formula; space group; case; theory; result; lab value
SiCl4; I-43m; at 0.5 GPa; r²SCAN+D3(BJ); m_e* 0.78 m₀; -
PdLa4O7; C2/m; -3% uniaxial strain along [100]; DFT-PBEsol; V/N 15.0 Å^3/atom; unstrained PdLa4O7 (C2/m): volume 15.51 Å³/atom (diffraction)
Al2CuPSe2; I-4m2; -; DFT-HSE06; calculated energy band gap 2.09 eV; -
Pd3Mn2; I4/mmm; spins up-up-down; WC; net magnetization 0.57 Bohr magnetons per atom; -